When hexagonal ZnCaOTe (space group P63mc) is calculated with DD-RSH-CAM, the calculated band-gap energy is 2.84 eV.
When monoclinic TeSe2 (space group C2) (ε_biax = -2.25% in the (010) plane) is calculated with r2SCAN+D3(BJ) (remark: doubtful: two programs disagree under rev-vdW-DF2), the lattice parameter a is 7.465 angstrom, the cell parameter along the b axis is 4.374 angstrom, the cell length c is 5.211 angstrom, the mean nearest-neighbour distance is 2.483 angstrom, the smallest first-neighbour distance of selenium is 2.430 angstrom and the longest Se bond length in the first coordination shell is 2.589 angstrom.
When orthorhombic MoTiTa2Si4 (space group Pmm2) is calculated with OFR2, the formation energy from the elements is -0.28 eV atom⁻¹.
We ran r²SCAN on Mg4Pt3AuGa2 (space group C2) (+3% biaxial strain in the (001) plane, other dimensions held) (remark: without LO-TO splitting) and found that its highest phonon wavenumber at q = 0 (without LO–TO splitting) is 261 cm-1.
When tetragonal ZnCuLaGe2 (space group I-4m2) is calculated with GGA-PBEsol, the lowest optical-branch frequency at the BZ center (negative for an imaginary mode) is -49.57 cm-1.
When B3 BeTe (shear strain of +2.25% between the [110] and [001] directions) is calculated with r2SCAN0, the calculated smallest valence-to-conduction band gap at the same k-point is 5.147 eV. Experimentally, unstrained BeTe (zinc blende, F-43m) has a smallest direct gap of 4.1 eV (300 K, optical reflection).
When orthorhombic SrO2 (space group Immm) (-1% [100] uniaxial strain) is calculated with GGA-PBEsol (remark: without LO-TO splitting), the highest phonon wavenumber at q = 0 (without LO–TO splitting) is 897 cm-1. In experiments on unstrained SrO2 (I4/mmm), the highest zone-centre phonon is 865 cm⁻¹ (powder, Raman).
We ran SevenNet-0 (machine-learned potential) on Zr4InSiC2 (space group P-6m2) and found that its lowest optical-branch frequency at the BZ center (negative for an imaginary mode) is 61.43 cm-1.
When cubic ZnCoAuHf (space group F-43m) is calculated with GGA-PBEsol (remark: not the ground state), the formation energy from the elements is -0.26 eV atom⁻¹.
We ran rVV10 on hexagonal SnSTe (space group P63mc) (remark: without LO-TO splitting) and found that its highest phonon wavenumber at q = 0 (without LO–TO splitting) is 248 cm-1.
When Sr2Mg2HfScAu4 (space group C222) is calculated with r²SCAN, the crystallographic density Dx is 8.444 g/cc, the mean nearest-neighbour distance is 2.893 angstrom, the lattice parameter a is 6.267 angstrom, the cell parameter along the b axis is 12.38 angstrom, the cell length c is 6.263 angstrom and the average distance from the Au site to its 5 nearest neighbors is 2.790 angstrom.
We ran GGA-PBEsol on rhombohedral AlScO3 (space group R-3) and found that its average electron effective mass is 2.51 m0.
When monoclinic VHfS2Se2 (space group C2/m) is calculated with vdW-DF-cx, the density of states within about 0.2 eV of the Fermi energy is 0.485 states/eV per atom, the electron spin polarization in an energy window around EF is 82.51 % and the largest on-site spin moment is 1.113 μ_B.
We ran PBEsol+DMFT on tetragonal AlNb2Hf (space group P4/mmm) and found that its largest long-lived d-shell local moment in the paramagnetic state is 0.137 μ_B, its maximum instantaneous local moment of a d shell is 1.766 μ_B and its effective mass enhancement is 1.097.
We ran PET-OMat-S (machine-learned potential) on MgZnO2 (space group P-4m2) (-1% biaxial strain in the (001) plane) and found that its energy difference ΔE with respect to the unstrained lattice is 0.908 meV/atom and its mean in-plane stress σ∥ (positive = tensile) is -1.192 GPa.
We ran r²SCAN on rhombohedral AgCs2Cl (space group R3m) and found that its calculated smallest valence-to-conduction band gap at the same k-point is 2.109 eV.